Simulation summary

Measurements on Al2TiO5 (orthorhombic pseudobrookite type, Cmcm) find a = 3.593, b = 9.431, c = 9.637 Å (powder, 300 K, Cmcm setting, time-of-flight neutron diffraction, on the paper's own axes). Measurements on unstrained Al2TiO5 (Cmcm) find a density of 3.7 g/cm³. When pseudobrookite-type aluminum titanate (uniaxially strained by +1% along [001]) is calculated with DFT-r2SCAN, the unit-cell edge length a is 3.581 Å, the b is 9.341 Å, the lattice parameter c is 9.762 Å, the crystallographic density Dx is 3.699 g/cm3, the mean nearest-neighbour distance is 1.848 Å and the shortest center-to-vertex distance in the O coordination polyhedron is 1.827 Å.
We ran DFT-r2SCAN on Al₄AgCuNi₆ (space group I4/mmm, No. 139) and found that its D(E) averaged from about 0.4 eV below to about 0.4 eV above EF is 0.465 states/eV per atom, its G_Hill is 61.38 GPa, its VRH Young's modulus is 164.5 GPa, its elastic stiffness c11 is 289.8 GPa, its elastic stiffness c12 is 66.60 GPa and its elastic stiffness c13 is 160.5 GPa.
When Sn7Ge5Si2 (space group Cm) is calculated with N12, the D(E) averaged from about 0.4 eV below to about 0.4 eV above EF is 0.079 states/eV per atom.
When PdFe₇ (space group I4/mmm, No. 139) is calculated with DFT-r2SCAN, the elastic stiffness c13 is 150.8 GPa, the elastic stiffness c33 is 252.5 GPa, the elastic stiffness c44 is 97.19 GPa, the max. atomic spin moment ms is 2.991 μ_B, the isotropic Poisson ratio (VRH) is 0.323 and the polycrystalline longitudinal sound velocity is 5.749 km s⁻¹.
When spinel CoFe2O4 (space group Fd-3m) (at 1.5 GPa) is calculated with DFT-PBEsol, the max. atomic spin moment ms is 2.187 μ_B.
We ran SevenNet-l3i5 (machine-learned potential) on PbGe4Se5 (space group Immm) and found that its E_form is -0.26 eV/atom.
When AlSe₂ (space group P6₃/mmc, No. 194) is calculated with DFT (LDA) (remark: doubtful: it includes the strain energy of another functional's geometry), the total energy with respect to the P1 structure is 147.8 meV/atom.
When Ir₂Nb (space group P6/mmm, No. 191) is calculated with BLYP, the lowest q = 0 optical phonon frequency ν_opt (minus sign if imaginary) is 102.8 cm-1.
We ran DFT-HSE06 on BiTeSe₃ (space group P2₁/m, No. 11) (pressure: 6 GPa) and found that its D(E) averaged from about 0.2 eV below to about 0.2 eV above EF is 0.090 states/eV per atom.
We ran PET-OMat-S (machine-learned potential) on AuOsSc₂ (space group P4/mmm, No. 123) and found that its lowest q = 0 optical phonon frequency ν_opt (minus sign if imaginary) is 77.05 cm-1.
We ran MS0 on CsBr (cesium bromide) (space group Pm3̄m, No. 221) (cell parameters taken from TlBr) and found that its electron effective mass is 0.47 m_e.
When Pd₃Ni (space group P4/nmm, No. 129) is calculated with PBEsol+DMFT, the theoretical VBM–CBM gap is 0.00 eV.
We ran SCAN0 on Au2C2N2SeS (space group Pm) and found that its theoretical VBM–CBM gap is 3.75 eV.
We ran DFT-r2SCAN on MnMgO₂ (space group P2₁/m, No. 11) ([100], [010] shear strain component = +2.25%) (remark: doubtful: two programs disagree under PBEsol) and found that its hole effective mass (harmonic mean over directions) is 7.165 m_e.
We ran DFT-HSE06 on CsMg3ZnPAs2 (space group Pmm2) and found that its E_form is -0.68 eV/atom.
We ran DFT-r2SCAN on Ti2NbCu12 (space group I4/m) (at 10 GPa) and found that its D(E) averaged from about 0.4 eV below to about 0.4 eV above EF is 0.509 states/eV per atom.